Simulation summary

GFN1-xTB (tight binding) predicts that orthorhombic In4P3Sb in Pmm2 (remark: without LO-TO splitting) has an ω_max(Γ) of 337 1/cm.
HSE predicts that Ga2MoWO8F2 in P-4m2 (-0.8% uniaxial strain along [100]) (remark: without LO-TO splitting) has an ω_max(Γ) of 1056 1/cm.
MACE-MPA-0 (machine-learned potential) predicts that monoclinic Zn2ScPd2 in C2/m (using the Mg2ScPd2 cell parameters) (remark: without LO-TO splitting) has an ω_max(Γ) of 157 1/cm.
GGA-PBEsol predicts that tetragonal Li2La4Pd3Pt3 in I4/mmm (remark: without LO-TO splitting) has an ω_max(Γ) of 382 1/cm.
SevenNet-l3i5 (machine-learned potential) predicts that ScPt2Pb in Fm-3m (remark: without LO-TO splitting) has an ω_max(Γ) of 145 1/cm.
r²SCAN predicts that tetragonal ZrGa2Al3 in P-4m2 (remark: without LO-TO splitting) has an ω_max(Γ) of 323 1/cm.
GGA-PBEsol gives rhombohedral KLa2FeO6 in R-3 (remark: without LO-TO splitting) an ω_max(Γ) of 651 1/cm.
EAM (force field) gives epsilon-Fe (-1.5% equibiaxial strain in (11-20)) (remark: without LO-TO splitting) an ω_max(Γ) of 274 1/cm.
MACE-MPA-0 (machine-learned potential) gives Sr2ScNbO6 in C2/m (remark: without LO-TO splitting) an ω_max(Γ) of 763 1/cm.
GGA-PBEsol gives rhombohedral GeCd2Zn3O6 in R3 (remark: without LO-TO splitting) an ω_max(Γ) of 577 1/cm.
r2SCAN+D3(BJ)-ATM predicts that trigonal LaZrNbO6 in P312 (remark: without LO-TO splitting) has an ω_max(Γ) of 723 1/cm.
SevenNet-l3i5 (machine-learned potential) gives monoclinic InSbTe4 in C2/m (remark: without LO-TO splitting) an ω_max(Γ) of 136 1/cm.
HISS gives cubic SnSe2 in Pa-3 (remark: without LO-TO splitting) an ω_max(Γ) of 285 1/cm.
r²SCAN predicts that monoclinic In3GaPSb3 in Pm (remark: without LO-TO splitting) has an ω_max(Γ) of 284 1/cm.
PET-MAD-S 1.6 (machine-learned potential) predicts that rhombohedral In2TeS in R3m (remark: without LO-TO splitting) has an ω_max(Γ) of 184 1/cm.
GGA-PBEsol predicts that tetragonal Ru2GaAl in P4/mmm (remark: without LO-TO splitting) has an ω_max(Γ) of 327 1/cm.
PET-OMat-S (machine-learned potential) predicts that trigonal NbTa4Mo in P3m1 (remark: without LO-TO splitting) has an ω_max(Γ) of 199 1/cm.
GGA-PBEsol gives orthorhombic Zr3P2O3 in Cmcm (remark: without LO-TO splitting) an ω_max(Γ) of 631 1/cm.
GGA-PBEsol predicts that tetragonal Mg6In2O in P4/mmm (remark: without LO-TO splitting) has an ω_max(Γ) of 347 1/cm.
CHGNet 0.3.0 (machine-learned potential) gives CdHgS2 in P-4m2 (at 4 GPa) (remark: without LO-TO splitting) an ω_max(Γ) of 308 1/cm.
HSE predicts that C40 NbSi2 in P6222 (remark: without LO-TO splitting) has an ω_max(Γ) of 407 1/cm.
r²SCAN predicts that hexagonal YInO3 in P6_3/mmc (remark: without LO-TO splitting) has an ω_max(Γ) of 633 1/cm. Experiment gives YInO3 (P63cm) a highest zone-centre phonon of 611 cm⁻¹ (powder, 295 K, Raman).
GGA-PBEsol predicts that Pd4InGaAl4 in C2/m (at 6 GPa) (remark: without LO-TO splitting) has an ω_max(Γ) of 358 1/cm.
DFT-LDA predicts that tetragonal PbCaF4 in I4_1/amd (remark: without LO-TO splitting) has an ω_max(Γ) of 379 1/cm.
MACE-MPA-0 (machine-learned potential) gives tetragonal Mg6CdZnTe8 in P4/mmm (remark: without LO-TO splitting) an ω_max(Γ) of 165 1/cm.
r²SCAN gives cubic ScZrRh2 in Fm-3m (remark: without LO-TO splitting) an ω_max(Γ) of 245 1/cm.
HISS gives CsRbH2S2 in Pm (remark: without LO-TO splitting) an ω_max(Γ) of 2755 1/cm.
GGA-PBEsol gives rhombohedral Mg2Zn3S4Te in R3m (-0.75% equibiaxial strain in (0001)) (remark: doubtful: differences from other cells or methods may come from unequal k-meshes, smearings or other settings; without LO-TO splitting) an ω_max(Γ) of 385 1/cm.
SevenNet-l3i5 (machine-learned potential) predicts that orthorhombic LaLuAg2Cu2Zn6 in Imm2 (-0.8% equibiaxial strain in (010)) (remark: without LO-TO splitting) has an ω_max(Γ) of 232 1/cm.
MACE-MPA-0 (machine-learned potential) predicts that γ′-TiCo3 (-3.6% equibiaxial strain in (111)) (remark: without LO-TO splitting) has an ω_max(Γ) of 318 1/cm.
r²SCAN gives monoclinic Li2HgGeS2Se2 in C2 (remark: without LO-TO splitting) an ω_max(Γ) of 386 1/cm.
r²SCAN gives monoclinic Gd3Na2InS6 in C2/m (remark: without LO-TO splitting) an ω_max(Γ) of 262 1/cm.